First-principles data

At the PET-MAD-S 1.6 (machine-learned potential) level, ZnSiN2 (I-42d) shows a shear modulus (Hill average) of 121.3 GPa, a Young's modulus (Hill average) of 303.8 GPa, an elastic constant C11 of 310.4 GPa, an elastic constant C12 of 145.3 GPa, an elastic constant C13 of 160.2 GPa and an elastic constant C33 of 290.3 GPa. At the N12 level, As2CaMgNa2 (P-4m2, #115) shows a shear modulus (Hill average) of 16.20 GPa, a Young's modulus (Hill average) of 41.10 GPa, an elastic constant C11 of 58.27 GPa, an elastic constant C12 of 8.37 GPa and an elastic constant C13 of 19.19 GPa. At the PET-OMat-S (machine-learned potential) level, Au3PbSr2 (R-3m, #166) shows a shear modulus (Hill average) of 10.61 GPa, a Young's modulus (Hill average) of 29.74 GPa, an elastic constant C11 of 69.23 GPa, an elastic constant C12 of 39.36 GPa, an elastic constant C13 of 46.62 GPa and an elastic constant C33 of 51.84 GPa. Experimentally, CuInSe2 (I-42d) has a shear modulus of 21.81 GPa (polycrystal, 295 K, from pulse-echo speeds of sound), a Poisson's ratio of 0.35 (polycrystal, 295 K, from pulse-echo speeds of sound), a longitudinal speed of sound of 4.143 km/s (polycrystal, 295 K, ultrasonic pulse-echo) and a transverse speed of sound of 1.982 km/s (polycrystal, 295 K, ultrasonic pulse-echo). Experimentally, CuInSe2 (chalcopyrite, I-42d) has a Young's modulus of 68.8 GPa (ultrasound). According to DFT (r2SCAN), CuAu-type CuInSe2 has a shear modulus (Hill average) of 22.77 GPa, a Young's modulus (Hill average) of 60.77 GPa, an energy relative to the I-42d structure of 2.33 meV/atom, a Poisson's ratio (Hill average) of 0.335, a longitudinal speed of sound in a polycrystal of 4.017 km/s and a transverse speed of sound in a polycrystal of 2.003 km/s.